{"compound": "chalcopyrite AlCuTe₂", "experimental value": "band gap = 2.06 eV", "method": "DFT-PBEsol", "theoretical E_g (direct) [eV]": 1.14}
{"compound": "wurtzite AgBr", "space_group": "P6₃mc, no. 186", "experimental value": "AgBr (Fm-3m): cohesive energy = 119 kcal/mol (six-coordinate structure); AgBr (bromyrite, Fm-3m): density = 6.5 g/cm³ (calculated from X-ray cell)", "method": "r2SCAN+rVV10", "ρ_calc [g/cm^3]": 5.24, "ΔE vs. competing phases [meV/atom]": 73, "atomization energy per atom [eV atom⁻¹]": 2.67}
{"compound": "Ti₂HfO", "space_group": "Cmmm, no. 65", "method": "DFT-r2SCAN", "average volume per atom [Å^3/atom]": 14.5}
{"compound": "Zr3Al2N2", "space_group": "R-3m", "method": "DFT-r2SCAN", "average volume per atom [Å^3/atom]": 15.5}
{"compound": "Ta₁₂Au₂N₁₁", "space_group": "P6₃/mmc, no. 194", "system": "rich: N", "method": "DFT-r2SCAN", "γ (most stable face and termination, N-rich limit) [J/m²]": 0.67, "work function of the most stable termination of the lowest-energy surface in the N-rich limit [eV]": 4.95}
{"compound": "Ti₃Pr₂O₉", "space_group": "C2, no. 5", "method": "DFT-r2SCAN", "bulk modulus B [GPa]": 198}
{"compound": "GeNb₂Mo₄S₁₂ (010)", "space_group": "Pnnm, no. 58", "system": "against: TiO2", "method": "band alignment (HSE06, as a correction to r2SCAN)", "electron injection barrier from rutile TiO₂ calculated with HSE06 [eV]": 0.82, "HSE06 valence band offset E_v(rutile TiO₂) − E_v(material) [eV]": -3.02, "min(CBO, VBO) with respect to rutile TiO₂ (HSE06) [eV]": -3.02}
{"compound": "RhPtAs4", "space_group": "P21/c", "system": "slab: large", "method": "DFT-r2SCAN", "energy of oxygen adsorption with the regularized-restored SCAN (r²SCAN) functional [eV]": 1.20, "energy of adsorption of OH (r²SCAN meta-GGA) [eV]": -0.27, "atomic oxygen adsorption energy minus OH adsorption energy from the r²SCAN meta-GGA [eV]": 1.47}
{"compound": "NaNbO2", "space_group": "R-3m", "method": "DFT-PBEsol", "ρ_calc [g/cm^3]": 5.67, "ΔE vs. competing phases [meV/atom]": 200, "N(E_F) [per eV per atom]": 0.33}
{"compound": "TiPd3", "space_group": "P63/mmc", "system": "(10-13) surface", "method": "DFT-r2SCAN", "E_surf [J/m²]": 1.87}
{"compound": "Li2CdSiSe4", "space_group": "P21", "method": "r2SCAN+rVV10", "average volume per atom [Å^3/atom]": 23.9}
{"compound": "TcTi₁₅Pb₈O₃₉N", "space_group": "Cm, no. 8", "method": "r2SCANh", "average volume per atom [Å^3/atom]": 13.7}
{"compound": "Pd₂La₂Se", "space_group": "P-3m1, no. 164", "method": "DFT-HSE06", "theoretical E_gap [eV]": 0.00}
{"compound": "Cu₇Pt", "space_group": "Fm-3m, no. 225", "method": "DFT-r2SCAN", "ρ_calc [g/cm^3]": 11.04, "ΔE vs. competing phases [meV/atom]": -7, "atomization energy per atom [eV atom⁻¹]": 4.21, "N(E_F) [per eV per atom]": 0.24}
{"compound": "2H-CrS₂ (0001)", "method": "r2SCAN+rVV10", "E_surf [J/m²]": 0.19}
{"compound": "CaMg2B30C6N24", "space_group": "P-3", "method": "DFT-r2SCAN", "average volume per atom [Å^3/atom]": 9.5}
{"compound": "Zr₁₁ScN₁₆", "space_group": "C2/m, no. 12", "method": "DFT-r2SCAN", "formation energy per atom [eV atom⁻¹]": -1.74}
{"compound": "L12 Pt₃Mg (111)", "method": "DFT-PBEsol", "E_surf [J/m²]": 1.74}
{"compound": "ScLa₇", "space_group": "Cmmm, no. 65", "method": "DFT-r2SCAN", "average volume per atom [Å^3/atom]": 36.1}
{"compound": "spinel Fe₂CoO₄", "space_group": "Fd-3m, no. 227", "experimental value": "saturation magnetisation = 0.493 T (spinel)", "method": "r2SCAN+U", "largest atomic magnetic moment [μB]": 4.00, "magnetization [T]": 1.08, "ferromagnetic stabilization energy relative to the lowest competing magnetic order [meV per magnetic atom]": -93}
{"compound": "Lu₂Si₂O₇", "space_group": "P4₁2₁2, no. 92", "experimental value": "Lu2Si2O7 (C2/m): optical gap = 7.15 eV (10 K, exciton peak in synchrotron VUV luminescence excitation)", "method": "DFT-HSE06", "theoretical E_g (direct) [eV]": 7.14}
{"compound": "YPaO4", "space_group": "Fd-3m", "method": "DFT-HSE06", "theoretical E_gap [eV]": 4.45}
{"compound": "NiCoMn₂Ge₂", "space_group": "P2₁/m, no. 11", "method": "DFT-r2SCAN", "total magnetic moment per atom [μB per atom]": 1.36}
{"compound": "ZrLu₂CaSeS₅", "space_group": "P1, no. 1", "method": "r2SCAN+rVV10", "shear modulus of elasticity [GPa]": 32, "Young's modulus [GPa]": 78}
{"compound": "Ag₃CaF₆ (021)", "space_group": "Cmmm, no. 65", "method": "DFT-r2SCAN", "E_surf [J/m²]": 0.29}
{"compound": "CaO₂", "space_group": "C2/c, no. 15", "method": "DFT-r2SCAN", "bulk modulus B [GPa]": 99}
{"compound": "Au₁₄Ni₂₇Ge₁₀", "space_group": "P-3, no. 147", "method": "DFT-r2SCAN", "formation energy per atom [eV atom⁻¹]": -0.13}
{"compound": "Sc3Ti2Si3", "space_group": "P63/mcm", "method": "DFT-r2SCAN", "average volume per atom [Å^3/atom]": 17.7}
{"compound": "SnGa₂Ir₂ (021)", "space_group": "Pbcn, no. 60", "method": "DFT-r2SCAN", "WF [eV]": 4.46}
{"compound": "NdAsO4", "space_group": "P21/c", "method": "DFT-PBEsol", "f → unoccupied band transition energy within Hubbard-I [eV]": 7.4}
{"compound": "BiLa₃O₇", "space_group": "Cmcm, no. 63", "method": "DFT-HSE06", "theoretical E_g (direct) [eV]": 2.99, "theoretical E_g (with SOC) [eV]": 2.76}
{"compound": "SbAsTe₃", "space_group": "R3m, no. 160", "method": "rev-vdW-DF2", "average volume per atom [Å^3/atom]": 30.4}